First-principles data

[GGA-PBE] MoIr [Pm-3m]: volume per atom = 15.6 A^3/atom; vs observed: MoIr (Pmma): volume = 14.64 Å³/atom (diffraction)
[HSE06@PBE] chalcopyrite ZnSiAs2: computed smallest valence-to-conduction band gap at the same k-point = 1.755 eV; vs observed: smallest direct gap = 2.12 eV (300 K, reflectance spectra)
[GGA-PBEsol] ordered AlSb0.25As0.75 [P-43m]: bulk modulus B = 63 GPa
[LDA] A-type La2O3 (remark: doubtful): electron effective mass = 1.41 m_0
[PET-MAD-S 1.6 (machine-learned potential)] sodalite-type Ca4Al6O13, under biaxial strain of -1% in the (001) plane: volume per atom = 14.7 A^3/atom; vs observed: unstrained Ca4Al6O13 (I-43m): volume = 15.12 Å³/atom (diffraction)
[SevenNet-0 (machine-learned potential)] NaLiHg [P-6m2], same cell size and shape as NaAuHg: lowest zone-centre optic mode frequency (negative when imaginary) = -54.08 cm^-1
[PBE+U] K2VO3F [Pnma]: magnetic moment per atom = 0.00 μ_B/atom
[GGA-PBEsol] BaPbTi2O6 [Pmm2]: volume per atom = 12.7 A^3/atom